Simulation summary

We ran rev-vdW-DF2 on hexagonal tungsten disulfide (P63mc) and found that its mean density of states in a window of roughly ±0.2 eV centred on EF is 0.361 states/eV per atom.
When orthorhombic MgZnO2 (Ima2) (+2.25% axial strain in the [010] direction) is calculated with mBJ, the average electron effective mass is 0.40 m0.
When CdAl2SnO6 (P-6m2) is calculated with DFT-LDA, the mean density of states in a window of roughly ±0.2 eV centred on EF is 0.106 states/eV per atom.
We ran r²SCAN on trigonal InAlN2 (P3m1) (-3% axial strain in the [0001] direction) and found that its average electron effective mass is 0.18 m0.
We ran SevenNet-l3i5 (machine-learned potential) on tetragonal CrMoO6 (P4mm) and found that its volume is 15.4 Å3/atom.
When Li2CdGe (P-6m2) is calculated with SCAN, the E_f is 0.14 eV/atom.
We ran MACE-MPA-0 (machine-learned potential) on tetragonal In2CO (P4/mmm) (-1% equibiaxial strain in (001)) and found that its volume is 13.5 Å3/atom.
When rhombohedral Co2Au3 (R-3m) is calculated with GGA-PBEsol (remark: doubtful: it includes the strain energy of another functional's geometry), the E_f is 0.29 eV/atom.
We ran r²SCAN on monoclinic VGaO2F2 (C2/c) and found that its maximum site-projected spin moment is 1.870 μB.
We ran GGA-PBE on tetragonal LiCu2P2 (I4/mmm) (+1.2% axial strain in the [001] direction) and found that its volume is 14.5 Å3/atom. In experiments on unstrained LiCu2P2 (I4/mmm), the volume is 14.43 Å³/atom (diffraction).
When Fe3B (Cmcm) (on the lattice of Re3B) is calculated with GGA-PBEsol, the theoretical energy band gap is 0.00 eV.
We ran optB88-vdW on a free-standing 2D crystal of bismuth bromide and found that its electron affinity χ is 4.56 eV.
We ran MACE-MPA-0 (machine-learned potential) on rhombohedral lead titanate (R3m) (-1% axial strain in the [0001] direction) and found that its ΔE vs. the undeformed cell is 0.667 meV atom⁻¹ and its stress along the uniaxial loading direction (positive for tension) is -1.638 GPa.
When orthorhombic TiMoSi2 (Pmn21) is calculated with GGA-PBEsol, the volume is 14.2 Å3/atom.
When a sheet of LaOBiS2 (+0.8% biaxial strain in its plane) is calculated with HSE06@PBE, the theoretical minimum direct band gap is 1.329 eV.
When tetragonal ScBN2 (P4/mmm) is calculated with GGA-PBE, the mean density of states in a window of roughly ±0.2 eV centred on EF is 0.170 states/eV per atom, the mean Fermi velocity ⟨vF⟩ is 4.584 10⁵ m/s, the isotropic shear modulus μ (Hill approximation) is 124.3 GPa, the Young's modulus (Voigt–Reuss–Hill average) is 309.0 GPa, the second-order elastic constant C11 is 431.9 GPa and the second-order elastic constant C12 is 35.47 GPa.
When GaInAsSb (R3m) (+4.5% uniaxial strain along [0001]) is calculated with PBEsol+D3(BJ), the volume is 28.2 Å3/atom.
We ran GGA-PBE on tetragonal Sr2TiSnO6 (I4/m) and found that its a is 5.647 Å, its c is 8.107 Å, its crystallographic density Dx is 5.624 g cm⁻³ and its nearest-neighbor distance averaged over all atoms is 2.114 Å.
We ran GGA-PBE on rhombohedral bromide of Millon's base (R3m) (at p = 2 GPa) and found that its a is 3.898 Å, its c is 21.91 Å, its crystallographic density Dx is 8.555 g cm⁻³ and its nearest-neighbor distance averaged over all atoms is 2.346 Å.
When rhombohedral TiCuNi2 (R3m) is calculated with GGA-PBEsol, the volume is 11.9 Å3/atom.
We ran r²SCAN on C15 Pt2La (Fd-3m) and found that its E_f is -1.17 eV/atom.
When In2GaBAs4 (I-4) (+2% biaxial strain in the (100) plane) is calculated with PET-OMat-S (machine-learned potential), the ΔE vs. the undeformed cell is 5.727 meV atom⁻¹ and the average in-plane normal stress (+ tensile, − compressive) is 1.939 GPa.
We ran GGA-PBEsol on tetragonal Zr2Ag (I4/mmm) (at p = 6 GPa) and found that its mean density of states in a window of roughly ±0.2 eV centred on EF is 0.705 states/eV per atom, its mean Fermi velocity ⟨vF⟩ is 4.062 10⁵ m/s, its orientationally averaged unscreened plasma frequency is 4.584 eV, its ħω_p,ab is 4.421 eV, its c-axis Drude plasma frequency is 4.893 eV and its orientationally averaged ρλ figure of merit is 11.93 10⁻¹⁶ Ω m².
We ran GGA-PBE on L10 AlMn and found that its B0 is 131 GPa.
When monoclinic Os2P2NCl (Pc) (-2.25% axial strain in the [010] direction) is calculated with DFT-LDA, the volume is 13.5 Å3/atom.
When tetragonal Pb3MgO4 (P4/mmm) is calculated with rVV10 (remark: without LO-TO splitting), the ω_max(Γ) is 554 cm-1.
When a free-standing 2D crystal of In4Te2SeS is calculated with GGA-PBEsol, the VBM depth below vacuum is 5.64 eV.
When cubic Na3MoI6 (Fm-3m) (at p = 15 GPa) is calculated with PET-OMat-S (machine-learned potential), the volume is 27.9 Å3/atom.
When rhombohedral Mg2PCl (R3m) is calculated with GGA-PBE, the a is 4.251 Å, the c is 19.95 Å, the crystallographic density Dx is 1.836 g cm⁻³, the nearest-neighbor distance averaged over all atoms is 2.475 Å, the distance from phosphorus to the closest atom in its first coordination shell is 2.385 Å and the distance from phosphorus to the furthest atom in its first coordination sphere is 2.470 Å.
When rock-salt InSe (Fm-3m) is calculated with r²SCAN, the E_f is -0.54 eV/atom. In experiments on InSe (R3m), the formation enthalpy is -118 kJ/mol (at 298 K).
When TiSn2S3Se3 (P3m1) (-1.6% uniaxial strain along [1-100]) is calculated with PBE+D3(BJ) (remark: doubtful: the cells may differ in a second way, such as a distortion that only some of them made, so their differences needn't come from the stated change), the theoretical minimum direct band gap is 0.353 eV.
When KCdSb (P4/nmm) (-1.5% uniaxial strain along [110]) is calculated with SevenNet-0+D3(BJ) (machine-learned potential), the volume is 31.0 Å3/atom.